## potassium aluminate (Pbca), -1.6% biaxial strain parallel to (001)
LDA results
calculated band gap: 4.53 eV

## Mn6PtPd (Fm-3m)
AM05 results
calculated band gap: 0.00 eV

## Ag2HgSnSe4 (Pmn21)
r2SCAN results
calculated band gap: 0.00 eV

## SrSb2 (P21/m)
r2SCAN results
calculated band gap: 0.00 eV

## AlAuV4B2 (P-6m2)
PBEsol results
calculated band gap: 0.00 eV

## FeHf3Sc2 (P63/mmc)
LDA results
calculated band gap: 0.00 eV

## cubic Laves phase Co2Sc, with the lattice vectors of UCo2
PBEsol results
calculated band gap: 0.00 eV
experimental value: unstrained Co2Sc (MgCu2 type, Fd-3m): band gap 0 eV (a metal, no gap)

## rhombohedral NiLaO3
vdW-DF3-opt1 results
calculated band gap: 0.00 eV
experimental value: band gap 0 eV (a metal, no gap)

## Ni5MgAs (P4/mmm)
LAK results
calculated band gap: 0.00 eV

## K2I3Br (C2/m)
HSE06 results
calculated band gap: 2.80 eV

## HfMoZr4N6 (Pm)
PBEsol results
calculated band gap: 0.00 eV

## Sn5S3Se2 (Immm)
r2SCAN results
calculated band gap: 0.00 eV
experimental value: SnS0.60Se0.40 (alloy, Pnma): band gap 1.13 eV (nanostructure, diffuse reflectance)

## MgBaC2N4 (R-3m)
GW (G0W0@r2SCAN) results
calculated band gap: 4.18 eV

## PdSe2Br6 (P-1)
r2SCAN+D3(BJ) results
calculated band gap: 1.46 eV

## Ga2SbBi (P-4m2)
LC-ωPBE results
calculated band gap: 4.22 eV

## Au4S3 (I41/amd), on the lattice of Cu4S3
HSE06 results
calculated band gap: 0.00 eV

## InGa3P4 (P3m1), -1% biaxial strain in the (10-10) plane
r2SCAN+rVV10 results
calculated band gap: 1.16 eV

## ZnHgCd2Se4 (Amm2)
HSE06 results
calculated band gap: 1.09 eV

## MgCaRb2Sb2 (P-4m2)
DD-RSH-CAM results
calculated band gap: 1.91 eV

## α-krypton difluoride (I4/mmm)
DD-r2SCANH results
calculated band gap: 8.42 eV

## Mg2SnZnSe4 (C2/m)
GW (G0W0@r2SCAN) results
calculated band gap: 0.63 eV

## Sn3GaIn2Ag2 (C222), -1% biaxial strain parallel to (100)
HSE06 results
remark: doubtful: it relaxed to a cell whose proportions differ from the given one's by over 8%
calculated band gap: 0.00 eV

## BaSrCa2Zn2N4 (Amm2)
HSE06 results
calculated band gap: 1.42 eV

## Bi2AgF8 (C2/m), at 20 GPa
mBEEF results
calculated band gap: 0.00 eV